Simulation summary

At the LDA level, the (100) surface of NaLaPb2 in P4/mmm shows an E_surf of 0.6 J m-2.

At the r2SCAN+rVV10 level, In₄AsTe₃ in I4/mmm (face: (1 1 2)) shows a relative area of the {112} form in the equilibrium morphology of 0.0 %.

According to HSE06, ordered MgSiAs₀.₅P₁.₅ in C2 has a calculated minimum direct energy gap of 1.93 eV, a calculated band gap with SOC of 1.91 eV, a ρ_calc of 2.64 g cm⁻³ and a ΔE vs. competing phases of 3 meV atom⁻¹.

At the r2SCAN level, AgSeCN in R3m shows an average volume per atom of 26 Å³/atom.

At the r2SCAN+rVV10 level, SnW₁₇Se₃₆ in P6̄m2 shows a ΔHf of -0.5 eV atom⁻¹.

According to r2SCAN+rVV10, AgGa₃As₂Te₂ in P4̄m2 has a net spin moment of 0.0 Bohr magnetons per atom.

According to r2SCAN, RbTi3NbO9 in Pmn21 has a ΔHf of -3.1 eV atom⁻¹.

At the r2SCAN+rVV10 level, Bi₂MnSe₄ (manganese bismuth selenide) in C2/m shows an interband spacing to the next-higher band at the electron band edge of 0.28 eV, a closest approach in energy of the top valence band to the next lower band around the VBM of 0.11 eV, a smallest principal effective mass of holes of 0.50 m_0, an effective hole mass mh* along the direction of largest mass of 0.90 m_0, a depth of the highest opposite-spin valence state below the valence band maximum of 0.00 eV and a VB1–VB2 splitting at the VBM of 0.20 eV.

According to r2SCAN, a Ca₂YSbO₆(001) slab in P2₁/c has an E_surf of 1.3 J m-2.

At the a search for surface states (r2SCAN) level, ordered In₀.₂₅Al₀.₇₅As in P4̄3m shows a calculated extension of empty surface states into the gap from the conduction band edge of 0.50 eV, a calculated extent of occupied surface states into the band gap of 0.01 eV and a calculated total extent of surface states into the band gap of 0.51 eV.

According to r2SCAN+rVV10, ordered SrZr₀.₇₅Ti₀.₂₅O₃ in P1̄ has a closest approach in energy of the top valence band to the next lower band around the VBM of 0.01 eV, a smallest principal effective mass of holes of 2.54 m_0, an effective hole mass mh* along the direction of largest mass of 5.32 m_0, a depth of the highest opposite-spin valence state below the valence band maximum of 0.00 eV and a VB1–VB2 splitting at the VBM of 0.11 eV.

At the r2SCAN+rVV10 level, NaLuTe2 in R-3m shows a minimum site-exchange energy of two unlike atoms of 1.30 eV.

At the r2SCAN+U (on a learned potential's structures, which DFT didn't relax again where its forces were small, with any size correction from that potential's own relaxations) level, NiTi2O5 in Cmcm (remark: here with no correction for the supercell's size) shows an activation barrier for oxygen vacancy migration in three dimensions of 1.19 eV.

According to r2SCANh, Lu₆ScIn₅O₁₈ in Cm has a net spin moment of 0.0 Bohr magnetons per atom.

According to r2SCAN, L12 Mn3Sb in Pm-3m has a minimum site-exchange energy of two unlike atoms of 1.68 eV.

According to r2SCAN, a neutral Cu vacancy in Cu2ZnSiTe2Se2 in C2 (Cu-rich) has an E_f of 0.0 eV.

According to r2SCAN, a Cu₄Mo₅O₁₇(100) slab in P1̄ has an ionisation energy of 5.8 eV.

According to HSE06+D3, Al₂SiS in I4̄2d has a net spin moment of 0.0 Bohr magnetons per atom.

According to the study of a defect (r2SCAN, against HSE06's band edges), an interstitial O atom (Oᵢ) in ordered Mg₀.₅Cd₀.₅SiP₂ in I4̄ has a defect formation energy E_f (EF at midgap, most favorable chemical potentials) of 2.30 eV and an interstitial formation energy at mid-gap (elemental reference) of -2.19 eV.

At the r2SCAN level, a Mn₃Ga₄(113̄) slab in C2/m shows an E_surf of 1.1 J m-2.

According to r2SCAN, LaGdO₂ in I4₁/amd has a ΔHf of -3.0 eV atom⁻¹.

According to the study of a defect (r2SCAN, against HSE06's band edges), V on Ga's site in wurtzite GaN in P63mc has a defect formation energy E_f (EF at midgap, most favorable chemical potentials) of 1.08 eV.

At the r2SCAN+rVV10 level, FeAl₃₁Bi₁₆Sb₁₆ in C2 shows a net spin moment of 0.0 Bohr magnetons per atom.

At the r2SCAN level, perovskite lanthanum rhodium oxide shows an average volume per atom of 13 Å³/atom. When LaRhO3 (Pnma) is measured, the volume is 12.43 Å³/atom (294 K, diffraction).